How well do first-principles methods describe AgNbO(SeO3)2 (Cmcm)?

Volume
- calculated, vdW-DF-cx: 13.69 Å³/atom
- calculated, r2SCAN+rVV10: 13.72 Å³/atom
- calculated, PBE+D3(BJ): 14.06 Å³/atom
- calculated, MACE-MPA-0+D3(BJ) (machine-learned potential): 14.32 Å³/atom
- calculated, HSE06+D3: 13.72 Å³/atom
- calculated, LDA+U: 12.91 Å³/atom
- calculated, r2SCAN+D3(BJ): 13.76 Å³/atom
- experiment: 14.10 Å³/atom (293 K, diffraction)

Band gap
- calculated, r2SCAN: 1.75 eV
- calculated, LDA: 1.51 eV
- calculated, SCAN: 1.75 eV
- calculated, r2SCAN+rVV10: 1.78 eV
- calculated, vdW-DF-cx: 1.21 eV
- calculated, B3LYP: 3.12 eV
- calculated, HSE06+D3: 3.09 eV
- calculated, PBE+D3(BJ): 1.54 eV
- calculated, r2SCAN+D3(BJ): 1.74 eV
- calculated, LDA+U: 1.04 eV
- calculated, HSE06: 2.78 eV
- experiment: 3.12 eV (powder, 295 K, diffuse reflectance)